Computed values

With PBE, we obtain for marcasite-type ruthenium diantimonide (#58) a lattice constant a of 6.023 Å and a lattice constant b of 6.748 Å. Measurements on it find a = 5.951, b = 6.674, c = 3.179 Å (diffraction, on the paper's own axes). Calculations on chalcopyrite silver aluminum diselenide with B3LYP yield a volume of 25.9 Å³ per atom. In the lab, AgAlSe2 (I-42d) shows a volume of 23.83 Å³/atom (diffraction). With r²SCAN0, we obtain for cesium hexaiodotellurate (Cs2TeI6) (#225) a calculated least direct gap of 2.95 eV. Calculations on Ba2Cu3O4Cl2 (#139) with r2SCAN yield a lattice constant a of 5.494 Å and a lattice constant c of 14.155 Å. In experiments on Ba2Cu3O4Cl2 (I4/mmm), a = 5.517, c = 13.808 Å (diffraction). With r²SCAN+D3, we obtain for beryllonite (sodium beryllium phosphate) an electronic permittivity of 2.45. Calculations on scandium orthoaluminate perovskite (#62) with r²SCAN+D3 yield a bulk modulus of 234 GPa. In the lab, it shows a bulk modulus of 218 GPa (GdFeO3-type perovskite, isothermal, from high-pressure compression). Calculations on cubic Laves phase NdPt2 with r²SCAN+D3 yield a formation energy of -1.14 eV per atom. Experimentally, it has a formation enthalpy of -293.8 kJ/mol (powder, direct synthesis calorimetry). Calculations on D03 Fe3Ga (Fm-3m) with BLYP yield a spin moment of Fe of 2.43 μB. Measurements on it find an ordered moment of 2.18 μB (for Fe, 298 K, site D). With optB86b-vdW, we obtain for Mn3Sn (#194) a bulk modulus of 123 GPa. Experiment gives it a bulk modulus of 64.5 GPa (hexagonal kagome, antiferromagnetic, single crystal, 300 K, resonant ultrasound spectroscopy). With vdW-DF2, we obtain for B19 TiPd (#51) a spin moment of Ti of 0.00 μB. Calculations on Er2CdS4 spinel with PBE yield a lattice constant a of 11.218 Å. When it is measured, a = 11.1 Å (spinel). With PBE, we obtain for NaGe3P3 (#26) a volume of 23.4 Å³ per atom. Experimentally, NaGe3P3 (Pmc21) has a volume of 22.51 Å³/atom (93 K, diffraction). Calculations on NaIn(TeO3)2 (#61) with optB88-vdW yield a formation energy of -1.48 eV per atom. Calculations on Tl2CeP2S7 (P21/c) with PBE yield a calculated least direct gap of 0.24 eV. With revPBE, we obtain for β-carborundum a calculated band gap of 1.39 eV. In experiments on it, the band gap is 2.2 eV (3C, bulk). Calculations on CdCl2 (R-3m) with LDA (remark: without LO-TO splitting) yield a highest zone-center phonon frequency of 233 cm⁻¹.